{"compound": "low cristobalite (O₂Si)", "method": "non-SCC DFTB (tight binding)", "volume per atom [Å³/atom]": 13.5, "lab value": "volume 14.27 Å³/atom (296 K, diffraction)"}
{"compound": "hexagonal O₂Pt", "space_group": "No. 186", "system": "sheet, 2L", "method": "PBE+D3(BJ)", "electron affinity [eV]": 5.43}
{"compound": "monoclinic Se₈Sn₃Ta", "space_group": "No. 10", "system": "Ta_Sn⁰ defect (site 1 of 2), supercell size: 24 atoms, reference: pure elements", "method": "PBE+D3(BJ)", "energy of formation [eV]": -1.04}
{"compound": "chalcopyrite CuInS₂(110) surface", "system": "5.8 Å thick", "method": "DFT-PBEsol", "ionization potential [eV]": 5.21, "lab value": "CuInS2 (I-42d): ionisation energy 5.05 eV"}
{"compound": "silver subfluoride (Ag₂F)", "space_group": "No. 164", "system": "Na_Ag defect, 25% Na-doped", "method": "r2SCAN+D3(BJ)", "density of states N(E) averaged over approximately EF ± 0.4 eV [states/eV per atom]": 0.110}
{"compound": "monoclinic S₂Zr(001) surface", "space_group": "No. 14", "system": "6.2 Å thick", "method": "HSE06@PBE", "calculated energy band gap [eV]": 2.19, "lab value": "bulk S2Zr (P-3m1): band gap 1.82 eV"}
{"compound": "Y2Al3As2", "space_group": "C2/m", "method": "DFT-PBEsol", "formation enthalpy [eV atom⁻¹]": -0.69}
{"compound": "MnFe2Ni9", "space_group": "P4/mmm", "method": "PET-OMat-S (machine-learned potential)", "stiffness matrix element C44 [GPa]": 134.0, "Poisson's ratio νH in the Hill approximation": 0.264}
{"compound": "ThSi2", "space_group": "I41/amd", "system": "neutral Si vacancy, 30-atom cell", "method": "DFT-r2SCAN", "average outward movement of the atoms coordinating the defect site [Å]": -0.151, "displacement d_max of the most displaced host atom [Å]": 0.166}
{"compound": "trigonal Cd₃S₂Se(112̄0) surface", "space_group": "No. 156", "system": "4.3 Å thick", "method": "rev-vdW-DF2", "remark": "doubtful: it includes the strain energy of another functional's geometry", "specific surface energy [J m-2]": 0.39}
{"compound": "orthorhombic I₂OSr₂", "space_group": "No. 72", "method": "PBE+D3", "me* [m0]": 0.31}
{"compound": "Ca2OsH6", "space_group": "Fm-3m", "system": "(111) surface, 12.4 Å film", "method": "DFT-PBE", "ionization potential [eV]": 3.80}
{"compound": "rhombohedral Mg₅S₄Se(112̄0) surface", "space_group": "No. 160", "system": "6.0 Å thick", "method": "PBE+D3", "ionization potential [eV]": 5.83}
{"compound": "rhombohedral Al₃GaO₆", "space_group": "No. 146", "system": "Oᵢ⁰ defect, supercell size: 40 atoms, reference: pure elements", "method": "DFT (LDA)", "remark": "doubtful: it includes the strain energy of another functional's geometry", "energy of formation [eV]": 2.94}
{"compound": "orthorhombic Mo₂Ta₃W", "space_group": "No. 38", "method": "DFT-r2SCAN", "volume per atom [Å³/atom]": 16.8}
{"compound": "monoclinic GeN₄Si₂", "space_group": "No. 6", "system": "C_N defect (site 6 of 8), 1 of 16 replaced", "method": "DFT-PBEsol", "a [Å]": 7.813, "lattice constant b [Å]": 2.996, "lattice constant c [Å]": 7.796, "mean dopant–neighbour distance over the 3 closest atoms [Å]": 1.840, "volume change per atom [%]": 1.231}
{"compound": "tetragonal O₃SrTi", "space_group": "No. 123", "system": "V_O⁰ defect (site 1 of 2), biaxial ε∥ = +1.5% on (001), 30 atoms/cell", "method": "PBEsol+U", "max. atomic spin moment ms [Bohr magnetons]": 0.403}
{"compound": "monoclinic HfPtSe₂Te₂", "space_group": "No. 6", "system": "sheet, 1-layer-thick film", "method": "PBE+D3(BJ)", "cleavage energy Ecl [J m-2]": 0.52}
{"compound": "CaCr2S4", "space_group": "Fd-3m", "method": "PET-OMat-S (machine-learned potential)", "formation enthalpy [eV atom⁻¹]": -1.02}
{"compound": "monoclinic MoSSe", "space_group": "No. 8", "system": "sheet, 1-layer-thick film", "method": "r2SCAN+D3(BJ)", "average nearest-neighbour interatomic distance [Å]": 2.441, "vertical height h between the lowest and highest atoms [Å]": 3.420, "a [Å]": 3.236, "lattice constant b [Å]": 5.595}
{"compound": "bcc Fe", "space_group": "Im-3m", "system": "(001) surface, 12.5 Å film", "method": "DFT-PBEsol", "net spin moment [μB/atom]": 2.32}
{"compound": "orthorhombic Co₃PdSi₈", "space_group": "No. 65", "method": "DFT-PBE", "density of states N(E) averaged over approximately EF ± 0.4 eV [states/eV per atom]": 0.264}
{"compound": "trigonal S₈Se₂Sn₄Zr", "space_group": "No. 156", "system": "Bi_Sn defect (site 4 of 4), 25% Bi-doped", "method": "PBE+D3(BJ)", "remark": "doubtful", "lattice constant c [Å]": 29.16}
{"compound": "monoclinic Al₈SSe₇", "space_group": "No. 6", "system": "Sb_Se defect (site 5 of 7), 1 of 14 replaced", "method": "DFT (LDA)", "calculated max. energy gap near EF [eV]": 0.750, "calculated HOMO-LUMO gap [eV]": 0.000}
{"compound": "cubic AlInNb₆", "space_group": "No. 200", "system": "Ta_Nb defect, 8.33% Ta-doped", "method": "DFT-PBE", "density of states N(E) averaged over approximately EF ± 0.4 eV [states/eV per atom]": 1.263}
{"compound": "rhombohedral Li₂NbO₆Ta(112̄0) surface", "space_group": "No. 148", "system": "5.2 Å thick", "method": "HSE06@PBE", "electron affinity [eV]": 2.75}
{"compound": "rhombohedral S₂Se₄Sn₃", "space_group": "No. 146", "method": "PET-OMat-S+D3(BJ) (machine-learned potential)", "Hill-averaged shear modulus GH [GPa]": 18.27, "Young's modulus (Voigt–Reuss–Hill average) [GPa]": 46.48, "stiffness matrix element C11 [GPa]": 110.0, "stiffness matrix element C12 [GPa]": 34.32, "stiffness matrix element C13 [GPa]": 16.89, "stiffness matrix element C33 [GPa]": 27.06}
{"compound": "tetragonal Ba₂S₃", "space_group": "No. 109", "method": "SevenNet-l3i5 (machine-learned potential)", "formation enthalpy [eV atom⁻¹]": -1.64}
{"compound": "CsNaCl2", "space_group": "R-3m", "system": "(11-20) surface, 4.4 Å film", "method": "DFT-PBE", "electron affinity [eV]": 1.40}
{"compound": "hexagonal NbS₂Te₂W", "space_group": "No. 187", "method": "PBE+D3(BJ)", "a [Å]": 3.383, "lattice constant c [Å]": 12.70}
{"compound": "orthorhombic GeSe₂Sn", "space_group": "No. 26", "system": "sheet, 2L", "method": "DFT (LDA)", "remark": "doubtful", "electron affinity [eV]": 3.62}
{"compound": "hexagonal BrPTi₂(112̄0) surface", "space_group": "No. 187", "system": "8.4 Å thick", "method": "vdW-DF2", "remark": "doubtful: it includes the strain energy of another functional's geometry", "specific surface energy [J m-2]": 0.93}